GdRh2 (Fd-3m) was studied in PBE0, where its E_f equals -0.82 eV/atom. Measurements on GdRh2 (Fd-3m) find a formation enthalpy of -196.2 kJ/mol (powder, direct synthesis calorimetry).

monoclinic Sm2O3 was studied in revPBE+D3, where its E_f equals -3.40 eV/atom. In experiments on Sm2O3 (C2/m), the formation enthalpy is -3.779 eV/atom (monoclinic, 298 K).

Within B3LYP, AlOCl (Pmmn) (remark: it relaxed far from the starting structure) is found to have a length of lattice vector a of 3.180 Å, a b lattice parameter of 3.627 Å and a c of 11.140 Å. When AlOCl (Pmmn) is measured, a = 3.61, b = 3.62, c = 7.67 Å (diffraction, on the paper's own axes).

2D layered perovskite Cs3Sb2I9 (geometry: r2SCAN-rVV10) was studied in DD-r²SCANH with spin-orbit coupling, where its calculated band gap equals 2.12 eV. Experimentally, it has a band gap of 1.95 eV (layered polymorph, powder, UV-vis reflectance).

cubic perovskite ZrBaO3 was studied in PBE0, where its C33 equals 322 GPa, its C44 equals 93.2 GPa and its C66 equals 93.2 GPa.

Within PBE+U, FeBaF4 (Cmc2_1) (remark: in its own antiferromagnetic order) is found to have a magnetization M of 0.00 μ_B/atom.

Nb2Mn4O9 (P-3c1) was studied in r²SCAN+D3 (remark: D3 may have made this false), where its V/N equals 11.6 Å3/atom. Experiment gives it a volume of 11.77 Å³/atom (diffraction).

Cu2O5S (C2/m) was studied in r²SCANh, where its calculated band gap equals 2.65 eV.

SnZrS3 (Pnma) was studied in SCAN, where its E_f equals -1.28 eV/atom.

thorianite (ThO2) was studied in HSE06, where its calculated direct gap Eg^dir equals 6.25 eV. As measured, it has an optical gap of 6.0 eV (approximate value).

orthorhombic Sb2S3 was studied in r²SCAN+D4, Reuss's bound, as under hydrostatic pressure, where its bulk modulus equals 23 GPa. In experiments on it, the bulk modulus is 26.9 GPa.

Within r²SCAN, ilmenite TiFeO3 (R-3) is found to have a length of lattice vector a of 5.087 Å and a c of 13.762 Å. Measurements on TiFeO3 (R-3) find a = 5.093, c = 14.055 Å (ilmenite, 298 K, X-ray diffraction).